Crystal & Space group & System & Functional & Remark & Result & measured \\
\hline
Ti4FeZn & P4/mmm & (110) surface, 8.3 Å film & PBEsol & - & E$_{surf}$ 2.16 J m-2 & - \\
orthorhombic Ca$_2$GeS$_4$ & Fddd, orthorhombic & - & MACE-MPA-0 (machine-learned potential) & - & bulk modulus K 43 GPa & - \\
orthorhombic Al$_2$As$_3$In$_2$Sb & Amm2, orthorhombic & Zn-for-Al substitution (ZnAl), with 8.33% zinc & r²SCAN & - & a 4.187 Å; lattice parameter b 8.533 Å; lattice constant c 12.10 Å; average nearest-neighbor distance at the 4-coordinate dopant site 2.515 Å; per-atom volume change ΔV/V$_0$ -0.279 % & - \\
monoclinic Te$_2$Zr & C2/m, monoclinic & (100) surface, 9.5 Å thick & HSE06 & - & DOS within ~0.2 eV of E$_F$ 0.331 states/eV per atom & - \\
orthorhombic As$_4$Y$_3$Zr & Cmmm, orthorhombic & P-for-As substitution (PAs) (next to 4 Y and 2 Zr), substituted fraction x = 1/16 & HSE06 & - & substitution energy -0.15 eV & - \\
V2Ni3 & Cmcm & (001) surface, 4.1 Å film & PBEsol & - & E$_{surf}$ 2.50 J m-2 & - \\
tetragonal NbW$_7$ & P4/mmm, tetragonal & Mo-for-W substitution (MoW) (site 4 of 4), substituted fraction x = 1/28 & r²SCAN & - & substitution energy -0.04 eV & - \\
BaCaSb & P4/nmm & (100) surface, 4.9 Å film & MACE-MPA-0 (machine-learned potential) & - & E$_{surf}$ 0.23 J m-2 & - \\
monoclinic As$_3$Ba$_2$Cd$_2$ & C2/m, monoclinic & neutral As vacancy defect (VAs) (7-fold site), pure-element reservoirs, 42-atom supercell & r2SCAN+D4 & - & formation enthalpy 2.84 eV & - \\
GaAlBAs3 & Imm2 & (100) surface, 7.5 Å film & r²SCAN & - & calculated minimum direct energy gap 0.978 eV & - \\
NaCl-type CHf & - & Zn-for-Hf substitution (ZnHf), substituted fraction x = 1/16 & rVV10 & - & DOS within ~0.4 eV of E$_F$ 0.232 states/eV per atom & - \\
tetragonal Sc$_2$YZn & P4mm, tetragonal & neutral Zn vacancy defect (VZn), pure-element reservoirs, 32-atom supercell & r2SCAN+SOC & doubtful: it includes the strain energy of another functional's geometry & formation enthalpy 1.55 eV & - \\
triclinic As$_2$GeSc$_6$Te$_3$ & P$\bar{1}$, triclinic & neutral Te vacancy defect (VTe) (site 1 of 2), pure-element reservoirs, 36-atom supercell & PET-OMat-S (machine-learned potential) & - & formation enthalpy 3.38 eV & - \\
monoclinic HfTe$_3$ & P2$_1$/m, monoclinic & S-for-Te substitution (STe) (site 1 of 3), substituted fraction x = 1/24 & MACE-MPA-0 (machine-learned potential) & doubtful: it includes the strain energy of another functional's geometry & substitution energy -0.60 eV & - \\
monoclinic Mg$_3$O$_7$Zn$_4$ & C2, monoclinic & - & r²SCAN & - & calculated largest gap near E$_F$ 2.316 eV; calculated energy gap between occupied and unoccupied states 2.316 eV & - \\
orthorhombic Si$_8$Ta$_2$TiZr & Amm2, orthorhombic & neutral Ti-on-Si antisite (TiSi) (next to 4 Si, 2 Ta and 2 Ti), 36 atoms per supercell & HSE03 & - & DOS within ~0.4 eV of E$_F$ 0.354 states/eV per atom & - \\
cubic Au$_8$In$_{15}$Mg & F$\bar{4}$3m, cubic & - & HSE06 & doubtful & DOS within ~0.4 eV of E$_F$ 0.270 states/eV per atom & - \\
SrAg2Zn & R-3m & (11-20) surface, 4.5 Å film & PBEsol & - & DOS within ~0.2 eV of E$_F$ 0.290 states/eV per atom & - \\
CsKAc2Cl8 & Imma & - & r²SCAN & - & enthalpy of mixing ΔH$_{mix}$ from the Fd$\bar{3}$m end members KAcCl$_4$ and CsAcCl$_4$ -0.925 meV per atom & - \\
MgSc2B6 & P6/mmm & (10-10) surface, 14.0 Å film & HSE06 & - & calculated electronic band gap 0.00 eV & - \\
monoclinic AlGaPSb & Cm, monoclinic & (010) surface, 10.2 Å thick & mBEEF & doubtful: it includes the strain energy of another functional's geometry & E$_{surf}$ 0.54 J m-2 & - \\
monoclinic Au$_2$PdSn$_4$ & C2/m, monoclinic & - & BEEF-vdW & - & DOS within ~0.2 eV of E$_F$ 0.347 states/eV per atom & - \\
monoclinic AsAu$_2$Ba$_4$P & P2/m, monoclinic & - & HSE06 & - & calculated largest gap near E$_F$ 1.112 eV; calculated energy gap between occupied and unoccupied states 1.112 eV & - \\
trigonal CoO$_6$Sb$_2$ & P$\bar{3}$1m, trigonal & - & r²SCAN & not the ground state & largest local spin magnetic moment μ$_{spin}$ 2.738 μB & CoO6Sb2 (P42/mnm): ordered moment 3.3 μB (powder, for Co, neutron diffraction) \\